Calculated properties

[PBEsol] NiCrO4 in Cmcm, +1% uniaxial strain along [100], other dimensions held: maximum site-projected spin moment = 1.395 μB, energy difference ΔE with respect to the unstrained lattice = 0.649 meV/atom, stress along the uniaxial loading direction (positive for tension) = 2.352 GPa
[WC] NaMnO2 in P-1, at 4.5 GPa: maximum site-projected spin moment = 3.539 μB [observed: NaMnO2 (P-1) at ambient pressure: ordered moment = 2.92 μB (for Mn, neutron powder diffraction)]
[HSE06] Zr2WVO8 in #65, -1.5% biaxial strain in the (001) plane, other dimensions held: maximum site-projected spin moment = 2.208 μB
[PBE+U] Cs2V2Al2O7 in #8: maximum site-projected spin moment = 1.580 μB
[r2SCAN] Mg3FeAlO6 in R3m: maximum site-projected spin moment = 4.140 μB
[HSEsol] VNbO4 in #14: maximum site-projected spin moment = 1.476 μB
[PBE+U] EuInF5 in P212121: maximum site-projected spin moment = 6.740 μB
[PBE0] Cu2CoSnS4 in #42: maximum site-projected spin moment = 2.414 μB
[r2SCAN] LiLa3MnO7 in #11: maximum site-projected spin moment = 2.780 μB
[PBE] MnS2 in #58, +4.5% biaxial strain in the (001) plane, other dimensions held: maximum site-projected spin moment = 1.713 μB, energy difference ΔE with respect to the unstrained lattice = 45.50 meV/atom, average in-plane stress (σxx + σyy)/2 (tensile > 0) = 9.516 GPa [observed: unstrained MnS2 (pyrite, Pa-3): ordered moment = 5 μB (for Mn)]
[LDA+U] perovskite RbMnF3 in Pm-3m: maximum site-projected spin moment = 4.632 μB
[rVV10] VFeP2S6 in #5, +2% biaxial strain in the (001) plane: maximum site-projected spin moment = 3.017 μB, energy difference ΔE with respect to the unstrained lattice = 6.850 meV/atom, average in-plane stress (σxx + σyy)/2 (tensile > 0) = 2.739 GPa
[HSE03] VSn2S6 in #164: maximum site-projected spin moment = 1.215 μB
[PBE+U] Na2Cr9O19 in #12: maximum site-projected spin moment = 2.620 μB
[r2SCAN] Rb2Mn3GeF12 in #166: maximum site-projected spin moment = 4.610 μB
[PBE+U] GdTiFe11 in Imm2: maximum site-projected spin moment = 7.080 μB
[RPBE] CuCrO2 in #12: maximum site-projected spin moment = 2.698 μB [observed: CuCrO2 (R-3m): ordered moment = 2.8 μB (for Cr, give or take 0.2, the largest moment of an elliptical helix, at 5 K, by neutron diffraction, on a single crystal)]
[HSE03] MnZn in #221: maximum site-projected spin moment = 3.969 μB [observed: Mn0.50Zn0.50 (alloy, β1, CsCl type, Pm-3m): ordered moment = 3.4 μB (for Mn, canted, total Mn moment, neutron diffraction)]
[PBEsol] Co2SiWO7 in Cm: maximum site-projected spin moment = 2.493 μB
[r2SCAN] Li4NiF7 in #216: maximum site-projected spin moment = 1.937 μB
[r2SCAN] Sr3MnGe5O14 in #150: maximum site-projected spin moment = 4.530 μB
[RPBE] MgMnF4 in #65, +2% uniaxial strain along [010]: maximum site-projected spin moment = 4.676 μB, energy difference ΔE with respect to the unstrained lattice = 2.335 meV/atom, stress along the uniaxial loading direction (positive for tension) = 2.743 GPa
[PBEsol] pyrophanite (MnTiO3): maximum site-projected spin moment = 4.228 μB [observed: ordered moment = 4.55 μB (trigonal, for Mn, 4.2 K)]
[vdW-DF-cx] thiospinel MgCr2S4, at 5 GPa: maximum site-projected spin moment = 2.854 μB
[PBEsol] L21 MnNi2Sb: maximum site-projected spin moment = 3.423 μB
[PBE] NiCO3 in R-3c, +1% biaxial strain in the (0001) plane: maximum site-projected spin moment = 1.588 μB, energy difference ΔE with respect to the unstrained lattice = 1.383 meV/atom, average in-plane stress (σxx + σyy)/2 (tensile > 0) = 2.832 GPa [observed: NiCO3 (R-3c): ordered moment = 1.9 μB (for Ni, at 4.5 K, by neutron diffraction, on a powder)]
[PBE+U] Cr2SnO5 in #36: maximum site-projected spin moment = 2.970 μB
[PBE+U] Eu3Ni4Al4 in I-43m: maximum site-projected spin moment = 6.730 μB
[PBE] Zn2Mn3O8 in C2/m: maximum site-projected spin moment = 2.747 μB
[AM05] γ-Ni2SiO4, -2.4% biaxial strain in the (111) plane: maximum site-projected spin moment = 1.560 μB [observed: unstrained Ni2SiO4 (Pnma): ordered moment = 2.03 μB (for Ni, 2 K, neutron powder diffraction)]
[PBE] MnSe in #119, +1% biaxial strain in the (110) plane: maximum site-projected spin moment = 4.023 μB, energy difference ΔE with respect to the unstrained lattice = 0.533 meV/atom, average in-plane stress (σxx + σyy)/2 (tensile > 0) = 0.391 GPa
[r2SCAN] Li4FeAl3O8 in R-3m: maximum site-projected spin moment = 4.120 μB